Computed values

* MoW2S5Se (Cm, monoclinic), sheet, layer count 2: PBE+D3(BJ) (remark: doubtful) ionization energy 5.45 eV
* Ta2O5 (tantalum(V) oxide) (Pmmn, orthorhombic), (010)-oriented surface, 13.0 Å thick film: DFT (PBE) surface energy 0.68 J/m²
* rock salt titanium monocarbide (Fm-3m, cubic), Zr atom occupying a Ti lattice site, site fraction 1/16: DFT (PBE) density of states within about 0.4 eV of the Fermi level 0.159 states/eV per atom
* FeTeS (Pmn21, orthorhombic), (010)-oriented surface, 19.4 Å thick film: PBEsol+U (remark: doubtful: it includes the strain energy of another functional's geometry) surface energy 2.02 J/m²
* Al4GaAs5 (I-4, tetragonal): DFT (PBEsol) lowest optical phonon at the zone centre (negative if imaginary) 97.48 cm⁻¹
* Ni2Pt2GeSi3 (Pm): DFT (PBEsol) density of states within about 0.4 eV of the Fermi level 0.316 states/eV per atom
* TiO2 (titania) (Pnma, orthorhombic), (001)-oriented surface, 9.1 Å thick film: HSE06 hybrid DFT ionization energy 7.58 eV; vs experimental value: TiO2 (P42/mnm): ionisation energy 7.57 eV (single crystal, (001) face, UPS work function plus XPS valence-band edge)
* Na6SnWO8 (P2): DFT-LDA calculated widest gap near the Fermi level 2.528 eV, calculated gap between filled and empty levels 2.528 eV
* InHF2 (P4/mmm, tetragonal), neutral missing H atom, 32-atom supercell: DFT (PBE) mean outward shift of the defect site's first shell of neighbours 0.205 Å, largest shift of a host atom 0.221 Å
* MoPt2-type Pt2W, neutral missing Pt atom, supercell of 27 atoms, under platinum-rich conditions: r2SCAN meta-GGA formation energy 2.44 eV
* Li2SnF6 (lithium hexafluorostannate) (P-31m, trigonal), (10-10)-oriented surface, 17.5 Å thick film: HSE06 hybrid DFT ionization energy 10.58 eV
* GeSb2Te4 (GST-124) (R3m, rhombohedral), neutral missing Ge atom, 28-atom supercell: rev-vdW-DF2 mean outward shift of the defect site's first shell of neighbours -0.030 Å, largest shift of a host atom 0.202 Å